Calculations on elpasolite Cs2LiYCl6 (Fm-3m) (+2% uniaxial strain along [110]) with HSE06 yield a computed bandgap energy of 6.36 eV. Measurements on unstrained Cs2LiYCl6 (Fm-3m) find a band gap of 7.5 eV (estimate from optical spectroscopy).

Calculations on SnSi$_4$Ge$_5$ (I$\bar{4}$) (-0.8% uniaxial strain along [001]) with GFN1-xTB (tight binding) yield an electron effective mass of 0.32 m_e.

With PBEsol, we obtain for SrZn$_2$N$_2$ (P2/m) (-1.6% uniaxial strain along [100]) a D(E) averaged from about 0.2 eV below to about 0.2 eV above E$_F$ of 0.208 states/eV per atom, an energy relative to the unstrained structure of 1.206 meV/atom and a tension-positive uniaxial stress of -1.549 GPa.

With PBE, we obtain for anti-Ruddlesden–Popper Ca$_4$As$_2$O (+2% uniaxial strain along [001], other dimensions held) a computed minimum direct band gap of 1.414 eV.